DFT results

Zr2Br3Cl5 (#1), (001) in-plane biaxial strain of +2%; PET-MAD-S 1.6+D3(BJ) (machine-learned potential); mean atomic volume: 30.2 Å³/atom
MgTi4O8 (#166), (0001) in-plane biaxial strain of +1.6%; MACE-MPA-0 (machine-learned potential); mean atomic volume: 11.9 Å³/atom
Ge2SiN4 (#122), (001) in-plane biaxial strain of -2%; PBEsol; mean atomic volume: 10.5 Å³/atom
Pb4Mg4S7Se (#8), (100) in-plane biaxial strain of +1%; CHGNet 0.3.0 (machine-learned potential) (remark: doubtful: it relaxed to a cell whose proportions differ from the given one's by over 8%); mean atomic volume: 28.1 Å³/atom
B32 LiGa; PET-OMAD-S (machine-learned potential); mean atomic volume: 14.6 Å³/atom [lab value: volume = 14.67 Å³/atom (diffraction)]
SiC (#160); PET-OMat-S (machine-learned potential); mean atomic volume: 10.8 Å³/atom [lab value: SiC (P3m1): volume = 10.34 Å³/atom (diffraction)]
LiCaCuAl (#216); SevenNet-l3i5 (machine-learned potential); mean atomic volume: 18.1 Å³/atom
cristobalite-type BPO4 (#82); PET-OMat-S (machine-learned potential); mean atomic volume: 11.0 Å³/atom [lab value: volume = 10.38 Å³/atom (diffraction)]
γ-Si3N4 (#227); AM05; mean atomic volume: 8.3 Å³/atom [lab value: Si3N4 (P63/m): volume = 10.40 Å³/atom (295 K, diffraction)]
Li4GeSiP4 (#38); PBEsol; mean atomic volume: 17.2 Å³/atom
Sr2NiWO6 (I4/m); r2SCAN; mean atomic volume: 12.3 Å³/atom [lab value: volume = 12.22 Å³/atom (diffraction)]
Y2Sc3In2N7 (#160); PBEsol; mean atomic volume: 12.5 Å³/atom
SnGeSi (#156), -2% uniaxial deformation along [11-20]; PBE+D3(BJ); mean atomic volume: 25.7 Å³/atom
SnSi2CGe2 (#44); PBEsol; mean atomic volume: 19.0 Å³/atom
PbSnS2 (#8), (010) in-plane biaxial strain of -3%; PBE; mean atomic volume: 25.4 Å³/atom
TiWN2 (#187), (0001) in-plane biaxial strain of -1%; PBEsol; mean atomic volume: 9.5 Å³/atom